## InGaAs2 (I-42d), (110) surface, 6.2 Å film
HSEsol results
calculated smallest direct gap: 1.317 eV
experiment: bulk Ga0.5In0.5As (alloy, F-43m): band gap = 0.81 eV

## Au₃Ca₄Sb (#139), Sb_Au (q = 0) center (8-fold site), supercell of 32 atoms
HISS results
mean density of states in a window of roughly ±0.4 eV centred on E_F: 0.296 states/eV per atom

## laitakarite (Bi4Se3) (R-3m), Cr substituting for Bi (6-fold site), 1 in 16
rVV10 results
remark: doubtful: the moment doesn't fit the electron count, so bands are partly filled on this k-mesh
calculated occupied-unoccupied gap: 0.000 eV

## GaCdSbTe(112̄0) surface (#160), d_slab = 8.8 Å
DFT-PBEsol results
EA: 3.87 eV

## Co₃Y₂Ge (#194), V_Ge (q = 0) center, supercell of 36 atoms
DFT-HSE06 results
mean density of states in a window of roughly ±0.4 eV centred on E_F: 0.322 states/eV per atom
spin polarization near E_F: 4.63 %
net spin magnetic moment per cell: 25.94 μB
largest atomic spin magnetic moment: 1.913 μB

## Sc₂Y₃Sb₃ (#193)
DFT-r2SCAN results
mean density of states in a window of roughly ±0.4 eV centred on E_F: 0.763 states/eV per atom

## RuPu(110) surface (#221), d_slab = 9.4 Å
DFT-PBEsol results
remark: doubtful
workfunction: 3.09 eV

## BaCuBi (P-6m2), (11-20) surface, 9.3 Å film
DFT-HSE06 results
EA: 2.63 eV

## Sn₃Zr₅Si (#193), Sb_Sn center, 1 out of 12
DFT-HSE06 results
mean density of states in a window of roughly ±0.4 eV centred on E_F: 0.434 states/eV per atom

## MgTiPd14 (P4/mmm), neutral O interstitial, 32-atom cell
DFT-r2SCAN results
mean density of states in a window of roughly ±0.4 eV centred on E_F: 1.011 states/eV per atom

## Ge₅Si(001) surface (#12), H-terminated 10.2 Å slab
PET-OMAD-S (machine-learned potential) results
surface energy referenced to the bulk and molecular H₂: 0.467 J/m²

## SnAg₂S₂Te(100) surface (#36), d_slab = 18.4 Å
r²SCAN+rVV10+SOC results
remark: doubtful: it includes the strain energy of another functional's geometry
surface energy: 0.31 J/m²

## Al₂LaSi₂ (#164), V_La (q = 0) center, supercell of 45 atoms
DFT-r2SCAN results
mean density of states in a window of roughly ±0.4 eV centred on E_F: 0.281 states/eV per atom

## TbPt2In (P63/mmc)
PET-OMat-S (machine-learned potential) results
average volume per atom: 20.7 Å³ per atom

## L12 Pt₃Cr (#221)
DFT-r2SCAN results
unit-cell parameter a: 3.894 Å
experiment: a = 3.874 Å (quoted Cr-Cr distance along the cube edge)

## FeHfGe(001) surface (#139), d_slab = 6.6 Å
PBEsol+DMFT results
maximum long-time d-shell magnetic moment in the paramagnetic phase: 1.630 μB
largest instantaneous d-shell moment m_inst: 2.217 μB

## CdSb2 (I4122), neutral Cd interstitial, 24-atom cell, Cd-rich
DFT-PBEsol results
formation energy: 0.63 eV

## VTlF2 (R-3m), (11-20) surface, 6.5 Å film
r²SCAN+D3(BJ)-ATM results
workfunction: 3.03 eV

## GaFe₂CrC (#123), Fe_Cr (q = 0) center, pure-element reservoirs, 30-atom supercell
r²SCAN+rVV10 results
formation energy: 0.26 eV

## CoEuO₃ perovskite
DFT-HSE06 results
remark: doubtful
calculated bandgap: 2.87 eV

## TiPtS3Se (Cm)
r²SCAN+D3(BJ) results
unit-cell parameter a: 12.62 Å
unit cell dimension b: 3.496 Å
c-axis length: 5.859 Å

## Zn₂SiO₄ (#121)
DFT-PBEsol results
bulk modulus B_0: 108 GPa

## Zn₇AuPt₂(112̄0) surface (#156), d_slab = 8.5 Å
DFT-PBEsol results
mean density of states in a window of roughly ±0.2 eV centred on E_F: 0.353 states/eV per atom

## Ba4SbBr5 (C2/m), (010) surface, 9.8 Å film
PBEsol+D3(BJ) results
remark: doubtful: it includes the strain energy of another functional's geometry
surface energy: 0.51 J/m²

## MnBa₂Te₃ (#62), Sb_Te center (site 3 of 3), 1 out of 24
WC results
remark: not the ground state
net spin magnetic moment per cell: 39 μB
largest atomic spin magnetic moment: 4.358 μB

## Ba₂AsH (#129)
mBJ results
m_e*: 0.51 m_0

## BaSeAsPO₈ (#8)
DFT-r2SCAN results
calculated bandgap: 2.88 eV

## CsCl-type InRh, Si_In center, 1 out of 16
DFT-PBEsol results
unit-cell parameter a: 3.177 Å
mean distance between the dopant and its 8 nearest neighbours: 2.587 Å
atomic volume change ΔΩ/Ω_0: -1.177 %

## Hg₃Cd₂S₃Se₂(010) surface (#44), d_slab = 8.5 Å
r²SCAN+D3(BJ)-ATM results
EA: 4.61 eV

## Y₃O₄Br (#63), I_Br center, doped with 25% iodine
r²SCAN+D3(BJ)-ATM results
calculated maximum gap around the Fermi energy: 5.045 eV
calculated occupied-unoccupied gap: 5.045 eV

## Rh2AgGa2 (P4/mbm), (100) surface, 7.1 Å film
DFT-r2SCAN results
avg. NN distance r_NN: 2.532 Å
vertical distance between the film's topmost and bottommost nuclei: 5.730 Å
shortest interatomic distance: 2.465 Å

## PdZnIn4 (P4/mmm), (101) surface, 3.7 Å film
r²SCAN+SOC results
remark: doubtful
mean density of states in a window of roughly ±0.2 eV centred on E_F: 0.418 states/eV per atom